Calculated properties

## SrLaNiRuO6 (space group Pc, No. 7)
HSE06 results
computed E_gap: 2.6 eV

## MnNbOF5·4H2O (space group P21)
HSE06 results
computed E_gap: 3.4 eV

## P2Cl4 (space group P-1, No. 2)
DD-RSH-CAM results
computed E_gap: 4.8 eV

## CdP2 (space group Pna21)
HSE06 results
computed E_gap: 2.1 eV
measured: CdP2 (P43212): band gap 2.02 eV (single crystal, 293 K)

## Mn4SiO4(TeO3)Cl2 (space group P2_1/m, No. 11)
r²SCAN+U+rVV10 results
computed E_gap: 2.8 eV

## RbCaPS4 (space group P2_1/m, No. 11)
HSE06 results
computed E_gap: 3.8 eV

## RhHg4 intermetallic (space group Im-3m, No. 229)
r2SCAN results
computed E_gap: 0.0 eV

## ScCoGa4 intermetallic (space group Cmcm, No. 63)
r2SCAN results
computed E_gap: 0.0 eV

## cadmium gallium selenide Cd3Ga2Se6 (space group R3, No. 146)
HSE06 results
computed E_gap: 1.9 eV

## scandium gallium oxide Sc3Ga5O12 (space group Ia-3d, No. 230)
HSE06 results
computed E_gap: 5.5 eV

## weberite-type Na2Te2O7
DD-r²SCANH with spin-orbit coupling results
computed E_gap: 4.2 eV

## Sr3PN (space group Pm-3m)
HSE06 results
computed E_gap: 1.3 eV

## LiGeBO4 (space group I-4, No. 82)
HSE06 results
computed E_gap: 6.8 eV

## cadmium titanium oxide Cd2TiO4 (space group P4_322, No. 95)
r2SCAN results
computed E_gap: 2.4 eV

## FePd6Au intermetallic (space group P4/mmm, No. 123)
r2SCAN results
computed E_gap: 0.0 eV

## MoFeP (space group Pnma)
BEEF-vdW results
computed E_gap: 0.0 eV

## Hf4C3P (space group R-3m)
r2SCAN results
computed E_gap: 0.0 eV

## MgCN2 (space group I-42d, No. 122)
GW (G₀W₀@HSE06) results
computed E_gap: 7.2 eV

## stannite Cu2CdSnSe4 (space group I-42m)
r2SCAN results
computed E_gap: 0.0 eV
measured: band gap 0.96 eV

## YScSi2O7 (space group C2)
HSE06 results
computed E_gap: 6.7 eV

## lithium niobium oxide LiNbO2 (space group P6_3/mmc, No. 194)
HSE06 results
computed E_gap: 2.4 eV

## CsY2CuS4 (space group Cmcm)
HSE06 results
computed E_gap: 2.0 eV

## potassium magnesium chloride KMgCl3 (space group Pnma, No. 62)
HSE06 results
computed E_gap: 6.1 eV

## niobium vanadium oxide NbVO4 (space group Pbcn, No. 60)
HSE06 results
computed E_gap: 1.9 eV

## barium tantalum oxide Ba2Ta2O7 (space group Cmcm, No. 63)
GW (G₀W₀@HSE06) results
computed E_gap: 5.3 eV

## ZnAlSbTe (space group Pmm2, No. 25)
r²SCAN+rVV10 results
computed E_gap: 1.1 eV

## C20H4B2F10 (space group P-1, No. 2)
HSE06+D3 results
computed E_gap: 2.9 eV

## thulium telluride TmTe5 (space group Cmcm, No. 63)
HSE06 results
remark: 4f levels left out
computed E_gap: 0.0 eV

## chalcopyrite NaPN2 (space group I-42d)
HSE06 results
computed E_gap: 6.2 eV

## barium strontium magnesium oxide BaSr2MgO4 (space group Cmmm, No. 65)
r2SCAN results
computed E_gap: 2.9 eV

## HfMoSb4 (space group Cm)
r²SCANh results
computed E_gap: 0.1 eV

## rutile TiO2 (space group P4_2/mnm, No. 136)
r²SCAN+U+rVV10 results
computed E_gap: 2.4 eV
measured: band gap 3.05 eV (rutile, crystalline)